[hybrid DFT (HSE06)] rhombohedral Ba2BiNbO6 in R3: calculated minimum vertical band gap = 4.013 eV, reciprocal of the direction-averaged inverse hole effective mass = 1.898 m_0; vs expt.: Ba2BiNbO6 (double perovskite, R-3): smallest direct gap 3.24 eV (film, UV-vis transmission and reflection)
[CAM-B3LYP] trigonal W3S2Se2Te2 in P3m1 (remark: doubtful: the step to a band edge, which was taken from another method's bands, may not hold here): calculated minimum vertical band gap = 4.538 eV
[SCAN] orthorhombic CdSnO2 in Pmn21, +0.75% [010] uniaxial strain: calculated minimum vertical band gap = 0.939 eV
[DFT (LDA)] rhombohedral NaScS2 in R-3m, +3% [11-20] uniaxial strain: calculated minimum vertical band gap = 2.133 eV